r2SCAN meta-GGA predicts that ζ-Nb4C3 has a formation energy of -0.6 eV per atom. r2SCAN meta-GGA predicts that CsRbMoO4 in P-3m1 has a formation energy of -2.3 eV per atom. r2SCAN meta-GGA predicts that orthorhombic K2PtSe2 in Immm has a formation energy of -1.1 eV per atom. r2SCAN meta-GGA predicts that tetragonal BaZnSb2 in I4/mmm has a formation energy of -0.7 eV per atom. r2SCAN meta-GGA gives tetragonal PdCd2 in P4/mmm a formation energy of -0.3 eV per atom. r2SCAN meta-GGA predicts that tetragonal CaMgPb4H2 in P4mm has a formation energy of -0.2 eV per atom. r2SCAN meta-GGA gives hexagonal BaPd3As2 in P6/mmm a formation energy of -0.6 eV per atom. r2SCAN meta-GGA predicts that orthorhombic KLaNb4O12 in Amm2 has a formation energy of -3.0 eV per atom. r2SCAN meta-GGA gives monoclinic Li3CuUO5 in Cm a formation energy of -2.4 eV per atom. r2SCAN meta-GGA predicts that KCu2Se2 in I4/mmm has a formation energy of -0.6 eV per atom. r2SCAN meta-GGA predicts that lanarkite-type lead oxymolybdate has a formation energy of -1.8 eV per atom. In experiments on it, the formation enthalpy is -1274 kJ/mol (298.15 K, solution calorimetry). r2SCAN meta-GGA gives rhombohedral Na5Sn2 in R-3m a formation energy of -0.2 eV per atom. r2SCAN meta-GGA predicts that tetragonal Hf2Hg in I4/mmm has a formation energy of -0.2 eV per atom. r2SCAN meta-GGA predicts that tetragonal LaNi2P2 in I4/mmm has a formation energy of -1.1 eV per atom. r2SCAN+rVV10 predicts that cubic Cs2NaIrF6 in Fm-3m has a formation energy of -2.6 eV per atom. r2SCAN+rVV10 gives HgCrO4 in Cmcm a formation energy of -1.3 eV per atom. r2SCAN meta-GGA predicts that cubic TmNi2In in Fm-3m has a formation energy of -0.4 eV per atom. DFT-LDA predicts that tetragonal PdAu2Cd in P4/mmm has a formation energy of -0.3 eV per atom. r2SCAN+rVV10 gives hexagonal Hf2InB2 in P-6m2 a formation energy of -0.8 eV per atom. r2SCAN meta-GGA predicts that trigonal Sc2Ag2C in P-3m1 has a formation energy of -0.4 eV per atom. r2SCAN+rVV10 gives cubic Cs3SbBr6 in Fm-3m a formation energy of -1.5 eV per atom. r2SCAN meta-GGA predicts that cubic BaPtGe in P213 has a formation energy of -1.0 eV per atom. r2SCAN+rVV10 predicts that rhombohedral CaAgBr3 in R3c has a formation energy of -1.5 eV per atom. DFT (PBEsol) predicts that cubic LiBeSb in F-43m has a formation energy of -0.3 eV per atom.